Crystal	Symmetry	System	Method	Remark	Calculated lowest direct bandgap [eV]	experiment
K₂Sn₂AsSb	P3m1, trigonal	uniaxially strained by +2% along [11̄00]	PBE	-	0.431	-
KCaCO3F	P-6m2	-	GW (G₀W₀@PBE)	-	6.883	-
hexagonal trilithium antimonide	P6₃/mmc, hexagonal	-	RPBE+D3	-	1.988	Li3Sb (Fm-3m): smallest direct gap = 3.1 eV (film, optical)
CuPt-ordered Ga₂PAs	-	keeping the Al₂PAs lattice	HSEsol	-	1.540	GaP0.5As0.5 (alloy, F-43m): smallest direct gap = 2.04 eV (polycrystal, 1e+17 carriers per cm³, 300 K, electroreflectance)
cubic perovskite lead metastannate	-	-	HSEsol	-	3.567	PbSnO3 (Fd-3m): band gap = 2.8 eV (powder, UV-vis diffuse reflectance)
LaYAl₂O₆	R32, rhombohedral	(101̄0) in-plane biaxial strain of +0.75%	PBE0@PBE	doubtful: the cells may differ in a second way, such as a distortion that only some of them made, so their differences needn't come from the stated change	6.924	-
W₃S₄Se₂	-	2D sheet, ε_biax = +3% in plane	HSE06	-	1.972	-
InGa₂AlAs₄	Cm, monoclinic	-	HSE06@PBE	-	1.281	-
PbB2GeO6	R-3	+1.5% biaxial strain in the (0001) plane	r2SCAN	-	4.687	-
GaB5N6	P-62m	-	revTPSS	-	4.014	-
fluorite-type silicon(IV) oxide	Fm3̄m, cubic	-	r2SCAN	-	2.600	SiO2 (P42/mnm): optical gap = 8.75 eV (single crystal, 290 K, optical absorption threshold)
CrMoO6	P21/m	-	rev-vdW-DF2	-	1.619	-
GeSiO₄	P2₁/c, monoclinic	uniaxially strained by +1% along [010]	r2SCAN	-	3.739	-
InAlO₃	R3m, rhombohedral	-	PBEsol	-	1.325	-
SeI2	P42/mnm	-	TASK	-	1.461	-
MoSeTe	P6₃mc, hexagonal	-	PBE	-	1.307	-
ScAl₄BN₆	P3m1, trigonal	at 3 gigapascals	HSEsol	-	3.532	-
CsPbBr₂Cl	P4/mmm, tetragonal	(110) biaxial strain, ε∥ = +2%, ε⊥ = 0	GW (G₀W₀@PBE)	-	2.530	unstrained CsPbBr2Cl (alloy, Pnma): band gap = 2.59 eV
open-framework Si (Si24)	Cmcm	-	PBEsol	-	0.485	smallest direct gap = 1.39 eV (powder, optical absorption edge)
GeSi₂N₄	Pm, monoclinic	(001) in-plane biaxial strain of +2%	GFN1-xTB (tight binding)	-	3.981	-
hexagonal lanthanum trichloride	P6₃/m, hexagonal	(0001) in-plane biaxial strain of -0.8%	HSE06@PBE	-	6.770	unstrained LaCl3 (P63/m): band gap = 7.0 eV
GaAlAs₂	R3m, rhombohedral	-	rev-vdW-DF2	-	0.850	-
Ge6TeSe5	Cm	-	mBJ	-	0.423	-
ZrSnS₂Se₂	-	2D sheet, ε_biax = +3% in plane	HSE06	-	1.167	-